Computed values

Task: estimate the DFT-PBEsol result for rock-salt LaAs in Fm-3m.
Answer: V/N 28.5 Å^3/atom
When it is measured, the volume is 28.72 Å³/atom (diffraction).

Task: estimate the AM05 result for Sc2InYN4 in No. 65.
Answer: V/N 12.4 Å^3/atom

Q: What does PET-OMat-S (machine-learned potential) give for CdTe (4.5 GPa)?
A: The V/N is 32.9 Å^3/atom.
In the lab, CdTe (F-43m) at ambient pressure shows a volume of 34.01 Å³/atom (diffraction).

Task: estimate the revPBE result for zinc-blende BP in No. 216.
Answer: V/N 11.8 Å^3/atom
In the lab, it shows a volume of 11.77 Å³/atom (diffraction).

Task: estimate the DFT-PBE result for rock-salt BaS in No. 225.
Answer: V/N 33.2 Å^3/atom
Measurements on it find a volume of 32.58 Å³/atom (diffraction).

Q: What does PET-OMAD-S (machine-learned potential) give for cubic perovskite YRh3B?
A: The V/N is 14.3 Å^3/atom.
In the lab, it shows a volume of 14.44 Å³/atom (diffraction).

Task: estimate the r2SCAN+D3(BJ) result for MgGeN2 in No. 156 (+0.75% (0001) biaxial strain).
Answer: V/N 12.0 Å^3/atom

Q: What does DFT-r2SCAN give for CrB-type NiB (-1.6% (100) biaxial strain)?
A: The V/N is 7.8 Å^3/atom.
When unstrained NiB (Cmcm) is measured, the volume is 8.02 Å³/atom (diffraction).

Q: What does DFT-r2SCAN give for cubic BAs in F-43m?
A: The V/N is 13.7 Å^3/atom.
In the lab, BAs (F-43m) shows a volume of 13.63 Å³/atom (diffraction).

Q: What does DFT-PBEsol give for rock-salt NaF in Fm-3m (at 4.5 GPa)?
A: The V/N is 11.5 Å^3/atom.
In experiments on NaF (Fm-3m) at ambient pressure, the volume is 12.44 Å³/atom (303 K, diffraction).

Q: What does DFT-PBE give for WTa2Pt in No. 123?
A: The V/N is 16.9 Å^3/atom.

Q: What does SCAN give for half-Heusler YPtSb?
A: The V/N is 23.3 Å^3/atom.
Measurements on it find a volume of 23.05 Å³/atom (diffraction).

Q: What does DFT-PBEsol give for CuPt-type PtAg?
A: The V/N is 15.6 Å^3/atom.

Task: estimate the PET-OMAD-S (machine-learned potential) result for Hg2TeS in No. 115.
Answer: V/N 29.8 Å^3/atom

Task: estimate the DFT-r2SCAN result for Pd in Fm-3m (+1.5% biaxial strain in the (001) plane).
Answer: V/N 15.0 Å^3/atom
In experiments on unstrained Pd (Fm-3m), the volume is 14.75 Å³/atom (diffraction).

Task: estimate the DFT-PBEsol result for Ti2CuGa in No. 123.
Answer: V/N 14.4 Å^3/atom

Task: estimate the PET-OMAD-S (machine-learned potential) result for fluorite-type BaF2.
Answer: V/N 19.5 Å^3/atom
In the lab, it shows a volume of 19.86 Å³/atom (diffraction).

Task: estimate the DFT-PBEsol result for L12 AuAg3 in Pm-3m.
Answer: V/N 16.7 Å^3/atom

Task: estimate the DFT-r2SCAN result for zinc-blende ZnSe in F-43m (-1% biaxial strain in the (001) plane).
Answer: V/N 22.6 Å^3/atom
When unstrained ZnSe (F-43m) is measured, the volume is 22.76 Å³/atom (diffraction).

Task: estimate the DFT-PBEsol result for Sc2CuAu in No. 123.
Answer: V/N 17.8 Å^3/atom

Q: What does DFT-PBEsol give for Sn2SiO4 in No. 227?
A: The V/N is 13.7 Å^3/atom.

Task: estimate the GFN1-xTB (tight binding) result for Ni3Si in Pm-3m (+1.6% uniaxial strain along [111]).
Answer: V/N 12.7 Å^3/atom

Q: What does DFT-PBEsol give for 2H-Ag (hexagonal close-packed starting structure)?
A: The V/N is 16.7 Å^3/atom.
Experimentally, it has a volume of 17.81 Å³/atom (diffraction).

Q: What does PET-OMAD-S (machine-learned potential) give for TaWN in No. 129?
A: The V/N is 12.3 Å^3/atom.

Task: estimate the DFT-PBEsol result for TiRuRhAl in No. 99.
Answer: V/N 13.7 Å^3/atom

Q: What does rigid-ion Morse (force field) give for MgZnO2 in No. 187 (-2% (0001) biaxial strain)?
A: The V/N is 10.7 Å^3/atom.

Q: What does DFT-r2SCAN give for CsCl-type CoAl?
A: The V/N is 11.3 Å^3/atom.

Q: What does DFT-PBEsol give for Pt2In3 in No. 164?
A: The V/N is 19.8 Å^3/atom.

Q: What does LAK give for alpha-MgH2?
A: The V/N is 10.0 Å^3/atom.
As measured, it has a volume of 10.27 Å³/atom (diffraction).

Q: What does EAM (force field) give for α-Mg (+1% (0001) biaxial strain)?
A: The V/N is 23.4 Å^3/atom.
Experimentally, unstrained Mg (P63/mmc) has a volume of 23.24 Å³/atom (diffraction).

Q: What does DFT-PBEsol give for rock-salt InN in Fm-3m?
A: The V/N is 12.6 Å^3/atom.
Experiment gives InN (P63mc) a volume of 15.39 Å³/atom (diffraction).

Q: What does DFT-PBEsol give for WC-type MoP?
A: The V/N is 14.2 Å^3/atom.
Measurements on it find a volume of 14.35 Å³/atom (diffraction).